| crystal | space group | system | functional | remark | result | experimental value |
|---|---|---|---|---|---|---|
| Mg4Zn2S4TeSe | Cm | +3% shear strain between [001] and [010] | r2SCAN | - | E(ε) − E(0) 1.213 meV per atom; stress in shear 0.547 GPa | - |
| MgBePN3 | Cm | - | LDA | - | V/N 9.3 Å³/atom | - |
| Ca4AsSe2Cl | I4/mmm | - | PBE0 | - | elastic stiffness constant C44 25.57 GPa; isotropic Poisson ratio (VRH) 0.220; speed of sound (longitudinal, polycrystalline) 5.011 km/s; isotropic aggregate VS 3.004 km/s; elastic-constant Debye temperature TD 332.9 K | - |
| Bi2S3 | R-3c | - | r2SCAN | - | V/N 27.8 Å³/atom | Bi2S3 (Pnma): volume 25.11 Å³/atom (diffraction) |
| YCo2NiB | P4/mmm | - | r2SCAN | - | V/N 12.2 Å³/atom | - |
| Na2MgHgF6 | R3 | - | r2SCAN | - | electron effective mass m* 0.67 m0 | - |
| BaIr3B2 | P6/mmm | - | SG4 | - | V/N 14.0 Å³/atom | - |
| ordered NaCd0.5Zn0.5F3 | Fm-3m | - | r2SCAN | - | theoretical band gap 3.44 eV | - |
| NaAgAl2S4 | I-4 | - | PBEsol | - | directional harmonic mean hole mass ⟨1/mh*⟩⁻¹ 1.767 m0; polycrystalline shear modulus in the Voigt-Reuss-Hill approximation 16.26 GPa; E_Hill 44.51 GPa; elastic stiffness constant C11 83.13 GPa; elastic stiffness constant C12 49.08 GPa | - |
| hexagonal close-packed aluminum | - | -0.8% uniaxial strain along [0001] | r2SCAN | - | lowest zone-centre optic mode frequency (negative when imaginary) 167.5 cm⁻¹ | - |
| ZrSn3S7Se | P3m1 | +1.12% shear strain between [11-20] and [1-100] | LDA | - | theoretical minimum direct band gap 1.020 eV | - |
| AlGa2NAs2 | Imm2 | - | SevenNet-l3i5 (machine-learned potential) | - | V/N 18.5 Å³/atom | - |
| Ge13C | I-4m2 | -1% biaxial strain in the (001) plane | GFN1-xTB (tight binding) | - | V/N 22.3 Å³/atom | - |
| Y4LiZn | P4/mmm | - | PBEsol | - | lowest zone-centre optic mode frequency (negative when imaginary) 70.74 cm⁻¹ | - |
| MgGeAsP | I212121 | - | r2SCAN-L | - | V/N 23.3 Å³/atom | - |
| ordered Ba4GeAs0.5P0.5 | I4/mmm | - | PBEsol+D3(BJ) | doubtful: it includes the strain energy of another functional's geometry | E_form -0.67 eV atom⁻¹ | - |